{"formula": "SSeW", "sg": "R3m, #160", "case": "(0001) in-plane biaxial strain of +1.5%", "xc": "rev-vdW-DF2", "remark": "without LO-TO splitting", "maximum zone-center phonon frequency (no LO-TO splitting) [cm⁻¹]": 403, "experiment": "SSeW (P3m1): highest zone-centre phonon 422 cm⁻¹ (film, 1 layer, 10 K, Raman)"}
{"formula": "Ag2In2S3Se", "sg": "C2, #5", "case": "(001) in-plane biaxial strain of +1.5%", "xc": "HSE12", "remark": "without LO-TO splitting", "maximum zone-center phonon frequency (no LO-TO splitting) [cm⁻¹]": 324}